Calculated properties

Hf₄Cr₃ (space group I4/mmm) by PET-OMat-S (machine-learned potential) -> bulk modulus 89 GPa
Ti₅N₄ (space group I4/m) by MACE-MPA-0 (machine-learned potential) -> bulk modulus 215 GPa
CuPdRh₆ (space group C2/m) by MACE-MPA-0 (machine-learned potential) -> bulk modulus 230 GPa
InNi₃Sc₄ (space group R3̄m) by hybrid DFT (HSE06) -> bulk modulus 101 GPa
Hg3SnSe3Te (space group Amm2) by DFT (PBEsol) -> bulk modulus 65 GPa
Pd₃GeSe₅ (space group R3) by SevenNet-0 (machine-learned potential) -> bulk modulus 77 GPa
ZnLiRu₂Sc₈ (space group I4/mmm) by PET-OMat-S (machine-learned potential) -> bulk modulus 68 GPa
BiBa₂AsO₆ (space group Fm3̄m) by DFT (r2SCAN) -> bulk modulus 143 GPa
CuNb₈ (space group I4/mmm) by SevenNet-0 (machine-learned potential) -> bulk modulus 162 GPa
Sn₂NbTiAs₂ (space group P4mm) by hybrid DFT (HSE06) -> bulk modulus 119 GPa
MoV₃Ti₂ (space group R3̄m) by DFT (r2SCAN) -> bulk modulus 171 GPa
AlBiO₃ (space group P2₁/m) by DFT (PBEsol) -> bulk modulus 73 GPa
Zn₃MgSe₂Te₂ (space group Pmm2) by PET-OMat-S+D3(BJ) (machine-learned potential) -> bulk modulus 51 GPa
Rb2Si3Te5 (space group C2/m) by PET-MAD-S 1.6 (machine-learned potential) -> bulk modulus 20 GPa
Ti3Ru4Ni2Al3 (space group P3m1) by PET-OMat-S (machine-learned potential) -> bulk modulus 193 GPa
Al₃NiFe₂U₃ (space group P6̄2m) by MACE-MPA-0 (machine-learned potential) -> bulk modulus 115 GPa
ZrSnSe2Te2 (space group P2/m) by r2SCAN+D3(BJ) -> bulk modulus 27 GPa
InAgSiSe₄ (space group I4̄) by DFT (r2SCAN) -> bulk modulus 34 GPa
ZrGeSiN4 (space group Imma) by MACE-MPA-0 (machine-learned potential) -> bulk modulus 209 GPa
YCaPTe (space group R3m), fixed CaLaPTe cell by SevenNet-0 (machine-learned potential) -> bulk modulus 43 GPa
Ti4CdSiC2 (space group P-6m2) by DFT (r2SCAN) -> bulk modulus 145 GPa
CuAg (space group P2₁/m) by EAM (force field) -> bulk modulus 128 GPa
MoNb₂ZrC₄ (space group R3̄m) by PET-OMAD-S (machine-learned potential) -> bulk modulus 270 GPa
MnNi₃La₂Si₄ (space group P4̄m2) by PET-OMat-S (machine-learned potential) -> bulk modulus 98 GPa
IrAg₂I₆ (space group R3̄) by rVV10 -> bulk modulus 25 GPa
HgTlSbBr₆ (space group P312) by PET-OMAD-S (machine-learned potential) -> bulk modulus 17 GPa
InMo₃C₂ (space group P6₃/mmc) by DFT (PBEsol) -> bulk modulus 220 GPa
TlCuS₂ (space group P4̄m2) by MACE-MPA-0 (machine-learned potential) -> bulk modulus 52 GPa
zinc-blende FeN (space group F-43m) by SevenNet-0 (machine-learned potential) -> bulk modulus 248 GPa; vs expt.: FeN (P63/mmc): bulk modulus 198 GPa (synchrotron powder XRD in a diamond anvil cell)
HgRbBr₃ (space group Pm3̄m) by PET-OMAD-S (machine-learned potential) -> bulk modulus 27 GPa
Ni₅Fe₂Nb (space group I4/mmm) by PET-OMat-S (machine-learned potential) -> bulk modulus 174 GPa
Mn₂Sr₃O₅ (space group Immm) by MACE-MPA-0 (machine-learned potential) -> bulk modulus 73 GPa